DFT results

At the HSE level, tetragonal AlInP2(001) [zincblende (100)] on top of cubic zinc selenide (100), lattice match 2 (remark: not checked against measurements) shows a valence offset (film less substrate) of -0.03 eV.
According to r²SCAN, CuInO(PO4) (Pnma) (at 600 K) has a lattice thermal conductivity within one 100 nm grain (a) of 1.6 W/(m K), a lattice thermal conductivity within one 100 nm grain (b) of 2.4 W/(m K) and a lattice thermal conductivity within one 100 nm grain (c) of 1.9 W/(m K).
According to r²SCAN, double perovskite La2CuIrO6 (P-1) has a calculated band gap with spin-orbit coupling of 0.15 eV.
At the r²SCAN+rVV10 with HSE06 band edges level, P-3m1 TiTe2(0001) on P21/c Bi2O3(11-1) (remark: this method failed a lab check: a barrier's change between two metals on one substrate) shows an electron barrier of 2.07 eV.
According to r²SCAN+rVV10 with HSE06 band edges, a film of cubic Sc3InN(111) on rhombohedral Ge4As2Te7(0001) (remark: this method failed a lab check: a barrier's change between two metals on one substrate) has an electron barrier of -0.06 eV.
According to r²SCAN+rVV10 with HSE06 band edges, 1L-SnSb2Te4/1L-lead iodide has an electron barrier from the lower sheet into the upper of -0.072 eV.
At the r²SCAN level, orthorhombic Ag3AuZn3 (Cmmm, No. 65) shows a field gradient Vzz (Au) of -3.51 ×10²¹ V/m², a field gradient's asymmetry (Au) of 0.71, a quadrupole coupling size (Au) of 46.4 MHz and a highest NQR line (Au) of 25.1 MHz.
At the r²SCAN level, 1L molybdenum diselenide with an amorphous TiO1.45N0.36 overlayer (remark: a learned potential made the glass; this method failed its lab check) shows an insulator density of 3.529 g/cm³ and an insulator's optical permittivity of 5.671.
Experiment gives Bi2Se3 (R-3m) a volume of 28.38 Å³/atom (diffraction). At the HSEsol level, rhombohedral Bi2Se3 (R-3m) shows a volume of 29 Å³/atom.
At the r²SCAN+SOC level, holes in rhombohedral Sb2TeSe2 (R-3m, No. 166) (remark: The undoped crystal's own electrons and holes change the coefficient by 10 μV/K or more up to 10¹⁹ per cm³ at 600 K and up to 10²⁰ at 900 K, and the second set's often at heavier doping and lower temperature too. Those values, of which some even have their sign reversed, hang on the gap, and on giving electrons and holes the same relaxation time. r2SCAN usually makes a gap too narrow. HSE06 gives these bands a gap of 0.50 eV) shows a Seebeck coefficient at 600 K (doping 1e+18 per cm³) of 177 μV/K.
According to r²SCAN, YZr3 (P-6m2) has a calculated band gap of 0.0 eV.
At the r²SCAN level, orthorhombic Hf2ZrIr (Cmcm, No. 63) shows a field gradient Vzz (Hf) of -4.16 ×10²¹ V/m², a field gradient's asymmetry (Hf) of 0.86, a quadrupole coupling size (Hf) of 339 MHz and a highest NQR line (Hf) of 66.8 MHz.
According to r²SCAN, hexagonal CaPd3PtB (P6/mmm, No. 191) has a field gradient Vzz (Pt) of -9.95 ×10²¹ V/m² and a field gradient's asymmetry (Pt) of 0.00.
According to r²SCAN, a neutral Ta vacancy in Ta3W (Immm) (site 4j at 0.5 0 0.26, Ta-rich) (remark: ends as W on Ta's site, 3.3 Å from a vacancy of W) has a formation energy of 3.1 eV.
At the HSE06+SOC level, holes in rhombohedral Bi2MgTe4 (R-3m, No. 166) shows a Seebeck coefficient at 900 K (doping 1e+19 per cm³) of 44 μV/K.
According to r²SCAN, tetragonal UMn2Si2 (I4/mmm, No. 139) has an interband ε2 (0.5 eV) of 49, an interband ε2 (0.75 eV) of 44, an interband ε2 (1 eV) of 34, an interband ε2 (1.25 eV) of 29, an interband ε2 (1.5 eV) of 26 and an interband ε2 (2 eV) of 19.
According to r²SCAN+SOC, monoclinic PbCrTeO6 (C2, No. 5) has an orbital moments (spins along [0.46 0.19 1], Cr) of -0.033 μB and an orbital moments (spins along [−0.21 1 −0.43], Cr) of -0.032 μB.
At the r²SCAN level, Ca on La's site next to a vacancy of Al in rhombohedral LaAlO3 (R-3c) (remark: the host may rearrange around Ca_La–v_Al(0); a level of Ca_La–v_Al may be missing) shows a transition level above valence band (0/-4) of 0.62 eV.
At the r²SCAN+rVV10 and r²SCAN level, cubic Cs2SeCl6 (Fm-3m, No. 225) shows a hole Frohlich coupling of 5.73.
At the r²SCAN with HSE06 band edges level, V_O in monoclinic CuNb13O33 (C2/m, No. 12) (site 4i at 0.2 0 0.53, in the growth that favours it most) (remark: further charges may be stable; By its imaginary polar vibration the perfect crystal would distort at 0 K, and these numbers are for the undistorted form) shows a formation energy with Fermi level at valence band top (charge +2) of -0.96 eV and a formation energy with Fermi level at valence band top (charge +1) of 1.01 eV.
According to r²SCAN+rVV10, the orthorhombic diniobium carbide (100)/trigonal silica(10-10) interface has an interface dipole of -0.47 eV.
According to r²SCAN with HSE06 band edges, Ti on Nb's site in Mg4Nb2O9 (P-3c1) (in the growth that favours it most) has a formation energy with Fermi level at valence band top (charge 0) of 2.02 eV and a formation energy with Fermi level at valence band top (charge -1) of 3.14 eV.
At the r²SCAN+rVV10 level, monoclinic SrSn3Se4 (Pm, No. 6) shows a rms displacement along one axis at 0 K (Sr) of 0.046 Å, a rms displacement along one axis at 0 K (Sn) of 0.047 Å and a rms displacement along one axis at 0 K (Se) of 0.046 Å.
According to r²SCAN, tetragonal Ba3Sn2 (P43212, No. 96) has a hole Frohlich coupling of 0.629, a hole polaron binding of 7.3 meV and a hole polaron mass of 1.0 m_e.
At the r²SCAN+rVV10 level, ThICl (P21/m) shows a calculated band gap of 0.4 eV.
At the r²SCAN level, monoclinic CdZn2O3 (Cc, No. 9) shows a rms displacement at 298 K (O, a) of 0.095 Å, a rms displacement at 298 K (O, b) of 0.093 Å and a rms displacement at 298 K (O, c) of 0.097 Å.
At the r²SCAN level, tetragonal Hf5PtZn4 (P4/mmm, No. 123) shows a field gradient Vzz (Pt) of -17.5 ×10²¹ V/m² and a field gradient's asymmetry (Pt) of 0.00.
According to r²SCAN+rVV10, monoclinic SrIrCl6 (C2/c, No. 15) has a sizes of spin moments (with spin-orbit coupling, Ir) of 0.05 μB and a net spin moment (with spin-orbit coupling) of 0.11 μB per formula unit.
At the r²SCAN with HSE06 band edges level, B_O in cubic In2O3 (remark: further charges may be stable) shows a transition level above valence band (+3/+2) of 2.37 eV, a transition level below conduction band (+3/+2) of 0.23 eV, a transition level above valence band (+2/+1) of 2.50 eV, a transition level below conduction band (+2/+1) of 0.10 eV and a transition level above valence band (+1/0) of 2.57 eV.
At the r²SCAN level, the 193Ir Mössbauer spectrum of ScIrCuSi2 (I-4m2) shows a quadrupole splitting (Ir) of -1.61 mm/s, a field gradient Vzz (Ir) of -10.4 ×10²¹ V/m² and a field gradient's asymmetry (Ir) of 0.00.
At the r²SCAN level, tetragonal BaPt2Cd4 (P42/mnm, No. 136) shows a field gradient Vzz (Pt) of 25.2 ×10²¹ V/m² and a field gradient's asymmetry (Pt) of 0.35.
According to r²SCAN+SOC, tetragonal TaO2 (I41/a, No. 88) (remark: The undoped crystal's own electrons and holes change the coefficient by 10 μV/K or more up to 10¹⁹ per cm³ at 600 K and up to 10²⁰ at 900 K, and the second set's often at heavier doping and lower temperature too. Those values, of which some even have their sign reversed, hang on the gap, and on giving electrons and holes the same relaxation time. r2SCAN usually makes a gap too narrow. HSE06 gives these bands a gap of 1.32 eV; The holes are so heavy that they may hop rather than move in bands, which the calculation assumes) has a undoped carriers of each sign (300 K) of 8.3e+14 per cm³.